DFT results

At the GGA-PBEsol level, orthorhombic NbRu₅ [Cmmm] (using the NbNi₅ cell parameters) (remark: without LO-TO splitting) shows a highest optical phonon frequency at Γ of 356 cm⁻¹.

According to HSE, tetragonal Sc₂MnAuC [P4/mmm] (remark: not the ground state; without LO-TO splitting) has a highest optical phonon frequency at Γ of 648 cm⁻¹.

At the r²SCAN level, tetragonal CaZn₂GaSi [I4mm] (remark: without LO-TO splitting) shows a highest optical phonon frequency at Γ of 353 cm⁻¹.

At the GGA-PBEsol level, monoclinic CaY₄Se₇ [Cm] (remark: without LO-TO splitting) shows a highest optical phonon frequency at Γ of 235 cm⁻¹.

According to GGA-PBEsol, trigonal ScIrCoO₆ [P312] (using the LaIrCoO₆ cell parameters) (remark: without LO-TO splitting) has a highest optical phonon frequency at Γ of 593 cm⁻¹.

At the GGA-PBEsol level, Nb2Pt [I4/mcm] (remark: without LO-TO splitting) shows a highest optical phonon frequency at Γ of 268 cm⁻¹.

According to PET-OMAD-S (machine-learned potential), orthorhombic IrBiS [Pca2₁] (remark: without LO-TO splitting) has a highest optical phonon frequency at Γ of 345 cm⁻¹. Experimentally, IrBiS (P213) has a highest zone-centre phonon of 328.8 cm⁻¹ (single crystal, 295 K, Raman).

At the LDA level, hexagonal NaScTe₂ [P6₃/mmc] (remark: without LO-TO splitting) shows a highest optical phonon frequency at Γ of 257 cm⁻¹.

At the GGA-PBEsol level, halite (NaCl) (remark: without LO-TO splitting) shows a highest optical phonon frequency at Γ of 167 cm⁻¹. Experiment gives NaCl (Fm-3m) a highest zone-centre phonon of 164 cm⁻¹ (film, far-infrared transmission).

At the HSE level, SrPtCuZn [R3m] (remark: without LO-TO splitting) shows a highest optical phonon frequency at Γ of 209 cm⁻¹.

According to GGA-PBEsol, rhombohedral InGa₃Al₃P₇ [R3m] (remark: without LO-TO splitting) has a highest optical phonon frequency at Γ of 464 cm⁻¹.

At the HSE level, BaPtZn2Si [I4mm] (remark: without LO-TO splitting) shows a highest optical phonon frequency at Γ of 304 cm⁻¹.

At the r²SCAN level, CdHgSe2 [P-4m2] (at 8 GPa) (remark: without LO-TO splitting) shows a highest optical phonon frequency at Γ of 222 cm⁻¹.

According to GGA-PBEsol, rhombohedral Ba₂CoGa [R3m] (+1% [11-20] uniaxial strain) (remark: without LO-TO splitting) has a highest optical phonon frequency at Γ of 201 cm⁻¹.

At the HSE level, Mo2Pd5Ir [Amm2] (+3.38% shear strain between [100] and [001]) (remark: without LO-TO splitting) shows a highest optical phonon frequency at Γ of 240 cm⁻¹.

According to r²SCAN, triclinic AgSiF₆ [P-1] (remark: without LO-TO splitting) has a highest optical phonon frequency at Γ of 810 cm⁻¹.

At the GGA-PBEsol level, trigonal TaV₂SiC₄ [P3m1] (at a pressure of 4.5 GPa) (remark: without LO-TO splitting) shows a highest optical phonon frequency at Γ of 737 cm⁻¹.

At the HSE06+D3 level, monoclinic Ga₂TeS₄ [C2/m] (remark: without LO-TO splitting) shows a highest optical phonon frequency at Γ of 414 cm⁻¹.

At the SevenNet-0 (machine-learned potential) level, orthorhombic VMoGe₄ [Cmmm] (remark: without LO-TO splitting) shows a highest optical phonon frequency at Γ of 215 cm⁻¹.

At the SevenNet-0 (machine-learned potential) level, tetragonal CrRh₄ [I4/m] (+1% [100] uniaxial strain) (remark: without LO-TO splitting) shows a highest optical phonon frequency at Γ of 201 cm⁻¹.

At the r²SCAN level, monoclinic Ca₂TaN₃ [C2/c] (remark: without LO-TO splitting) shows a highest optical phonon frequency at Γ of 776 cm⁻¹.

According to rVV10, monoclinic Sn₂HgO₂Cl₂ [C2/m] (remark: without LO-TO splitting) has a highest optical phonon frequency at Γ of 464 cm⁻¹.

At the GGA-PBEsol level, Ga2AlBP4 [I-42m] (remark: without LO-TO splitting) shows a highest optical phonon frequency at Γ of 650 cm⁻¹.

According to HSE, tetragonal Co₂HfGa [P4/mmm] (biaxially strained by +3% in the (001) plane) (remark: doubtful: the cells may be in different spin or electronic states, so their differences needn't come from the stated change; without LO-TO splitting) has a highest optical phonon frequency at Γ of 245 cm⁻¹.

At the r²SCAN level, rhombohedral NaLuS₂ [R-3m] (biaxially strained by +3% in the (0001) plane) (remark: without LO-TO splitting) shows a highest optical phonon frequency at Γ of 275 cm⁻¹.

At the r²SCAN level, rhombohedral ordered Hg₀.₄Zn₀.₆S₀.₄Te₀.₆ [R3m] (remark: without LO-TO splitting) shows a highest optical phonon frequency at Γ of 317 cm⁻¹.

According to PET-OMAD-S (machine-learned potential), IrAgCu3 [Cm] (remark: without LO-TO splitting) has a highest optical phonon frequency at Γ of 243 cm⁻¹.

At the r²SCAN level, monoclinic In₄BAs₂PSb₂ [Cm] (remark: without LO-TO splitting) shows a highest optical phonon frequency at Γ of 568 cm⁻¹.

At the HSE level, BaGaAlSe4 [P4/nbm] (remark: without LO-TO splitting) shows a highest optical phonon frequency at Γ of 402 cm⁻¹.

At the PET-MAD-S 1.6 (machine-learned potential) level, tetragonal TlHCl [I4/mmm] (remark: without LO-TO splitting) shows a highest optical phonon frequency at Γ of 4371 cm⁻¹.

At the GGA-PBEsol level, monoclinic Mg₂Cd₂Hg₂TeS₅ [C2] (-1.5% [010] uniaxial strain) (remark: without LO-TO splitting) shows a highest optical phonon frequency at Γ of 334 cm⁻¹.

At the GGA-PBEsol level, α-CuInSe₂ (remark: without LO-TO splitting) shows a highest optical phonon frequency at Γ of 211 cm⁻¹. As measured, CuInSe2 (I-42d) has a highest zone-centre phonon of 212 cm⁻¹ (unpolarised far-infrared reflectivity).